Simulation summary

DFT (PBE) gives NbTiO<sub>4</sub> in Pca2<sub>1</sub> (under biaxial strain of -2.4% in the (100) plane) an average volume per atom of 11.5 A^3/atom.
PBE+D3(BJ) gives AlB<sub>3</sub>As<sub>4</sub> in Imm2 an average volume per atom of 19.0 A^3/atom.
CHGNet 0.3.0 (machine-learned potential) predicts that B1 HfN has an average volume per atom of 11.6 A^3/atom. When it is measured, the volume is 11.53 Å³/atom (diffraction).
PBE+U predicts that VBiCuO<sub>4</sub> in P4<sub>3</sub>22 has an average volume per atom of 15.3 A^3/atom.
DFT (PBEsol) predicts that ZnCdS<sub>2</sub> in P3m1 has an average volume per atom of 21.8 A^3/atom.
rVV10 gives ferroelectric SnPS<sub>3</sub> an average volume per atom of 23.7 A^3/atom. As measured, it has a volume of 22.86 Å³/atom (diffraction).
DFT (PBE) gives B2 RbBr an average volume per atom of 36.5 A^3/atom. In experiments on RbBr (Fm-3m), the volume is 40.65 Å³/atom (diffraction).
PET-OMat-S (machine-learned potential) predicts that AlBN2 in P3m1 (+1.5% biaxial strain in the (0001) plane) has an average volume per atom of 8.5 A^3/atom.